monoclinic F6 Li1 V1 (space group No. 12)
functional: r2SCAN
electron density of states mass: 21 m_e
effective density of conduction states at 300 K: 2.5e+21 per cm³
distance to the next conduction band: 0.00 eV
hole mass: 4.5 m_e
hole density of states mass: 9.4 m_e
effective density of valence states at 300 K: 7.2e+20 per cm³

CoNb3Se8 (space group Pmm2)
functional: HSE06
calculated band gap: 0.00 eV

orthorhombic Ag2 Cl4 Pd1 (space group No. 64)
functional: r2SCAN+SOC
valence spin splitting: 0.00 meV
valence spin splitting coefficient α: 0.00 eV Å
conduction spin splitting: 0.00 meV
conduction spin splitting coefficient α: 0.00 eV Å

orthorhombic As1 Ba1 K1 O4 (space group No. 62)
functional: r2SCAN shifted to the HSE06 gap
onset of direct absorption at 1 per μm: 6.42 eV
calculated onset above band gap: 0.38 eV
onset of direct absorption at 10 per μm: 7.11 eV
direct absorption at 589 nm: 0.00 per μm
efficiency of an ideal solar cell 0.5 μm thick by direct absorption: 0.0 %

NH4YbP2O7 (space group P21/c)
functional: r2SCAN
electron density of states mass: 15 m_e
effective density of conduction states at 300 K: 1.5e+21 per cm³
distance to the next conduction band of its spin: 0.00 eV
distance to the conduction bottom of the other spin: 4.45 eV
hole mass: 24 m_e
hole density of states mass: 9.7 m_e

triclinic La2 Li1 Na1 O12 Ti4 (space group No. 1)
functional: r2SCAN shifted to the HSE06 gap
onset of direct absorption at 1 per μm: 4.17 eV
calculated onset above band gap: 0.32 eV
onset of direct absorption at 10 per μm: 4.50 eV
direct absorption at 589 nm: 0.00 per μm
efficiency of an ideal solar cell 0.5 μm thick by direct absorption: 0.0 %

triclinic (N2H6)(C2O2N8) (space group No. 2)
functional: r2SCAN+rVV10
formation energy: 0.04 eV/atom
experiment: formation enthalpy 425.7 kJ/mol (oxygen bomb combustion calorimetry)

monoclinic Ga1 H6 Li3 (space group No. 14)
functional: r2SCAN
distance to the next valence band: 0.48 eV